First-principles data

PBEsol run on damiaoite (PtIn2) finished: wavenumber of the lowest-lying optical phonon at the Brillouin zone centre (negative if imaginary) = 139.2 cm^-1
PBEsol run on Fe1 Mn1 Ni9 Pt1 in P4mm, -2.4% (110) biaxial strain finished: average volume per atom = 10.7 A^3/atom
PBE0 run on Mo1 S1 Se1 in P-6m2 finished: calculated lowest direct bandgap = 1.972 eV
SevenNet-l3i5 (machine-learned potential) run on MoIrCoNi in Pmmm finished: ΔH_f = -0.08 eV/atom
PBE run on Co5 Pd1 in P-3m1 (remark: doubtful: it includes the strain energy of another functional's geometry) finished: ΔH_f = 0.07 eV/atom
GW (G0W0 from LDA) run on c-boron nitride, +1% (001) biaxial strain finished: calculated lowest direct bandgap = 10.72 eV [measured: BN (hexagonal (h-BN), P63/mmc): smallest direct gap 6.45 eV (film, doped, 300 K, photocurrent excitation spectroscopy)]
PBE run on Cl1 F1 Pb1 in P63/mmc, -1% [0001] uniaxial strain (remark: without LO-TO splitting) finished: ω_max(Γ) = 237 cm^-1
MACE-MPA-0 (machine-learned potential) run on Al7 Co1 in Pmmm finished: wavenumber of the lowest-lying optical phonon at the Brillouin zone centre (negative if imaginary) = 69.96 cm^-1
r2SCAN+D3(BJ) run on ordered Bi2Te1.5Se1.5, two-dimensional structure, both in-plane lattice constants changed by +0.75% finished: IP = 5.92 eV
GFN1-xTB (tight binding) run on Al4As3Sb in R3m, at 4 GPa finished: average volume per atom = 21.4 A^3/atom
PBE+D4 run on As8 Ga1 Sb7 in Pm finished: average volume per atom = 24.6 A^3/atom
LDA run on CuPt-ordered GaAlAs2 in R3m finished: wavenumber of the lowest-lying optical phonon at the Brillouin zone centre (negative if imaginary) = 64.03 cm^-1
PBEsol run on body-centered cubic tantalum finished: average volume per atom = 17.7 A^3/atom [measured: volume 18.01 Å³/atom (diffraction)]
SevenNet-0 (machine-learned potential) run on Ir2 O8 Ru1 Ti1 in Cmm2, -0.8% [010] uniaxial strain finished: elastic strain energy = 0.657 meV/atom, uniaxial normal stress (compression negative) = -2.404 GPa
PBE run on Cr1 La1 O2 S1 in P4/mmm (remark: not the ground state) finished: magnetization M = 0.59 μB/atom
PBE run on Al1 Nb1 in R-3m finished: ρ_calc = 5.729 g cm⁻³, average distance from each atom to its closest neighbor = 2.891 angstrom, cell length a = 2.924 angstrom, c-axis lattice parameter = 14.08 angstrom, average distance from the Nb site to its 12 nearest neighbors = 2.907 angstrom
PBEsol run on Si2 Ta1 Ti1 in P-6m2 finished: average volume per atom = 15.2 A^3/atom
WC run on Hg2 Mg1 S2 Se1 in P3m1, pressure: 2 GPa finished: calculated band gap E_g = 0.00 eV
PBE run on ordered Mg0.25Cd0.25Zn0.5O in Pm, +3% (100) biaxial strain finished: longest Zn bond length in the first coordination shell = 2.035 angstrom, ε_⊥ (normal to the (100) plane) = -4.880 %
HSE06@PBE run on ZrHfO4 in P-4m2, at 6 GPa finished: calculated band gap E_g = 6.29 eV
PBE+U run on Gd2 S5 Sn1 in Pbam finished: magnetization M = 0.00 μB/atom
PBE run on CaF2-type PtGa2 finished: bulk modulus = 110 GPa
PBE run on C5 Nb1 Ta2 V2 in Immm, -1.2% [010] uniaxial strain finished: average DOS within approximately ±0.2 eV of the Fermi level = 0.464 states/eV per atom, elastic strain energy = 3.382 meV/atom, uniaxial normal stress (compression negative) = -8.060 GPa
PET-OMAD-S (machine-learned potential) run on ordered InAs0.25Sb0.75 in P-4m2 finished: wavenumber of the lowest-lying optical phonon at the Brillouin zone centre (negative if imaginary) = 38.02 cm^-1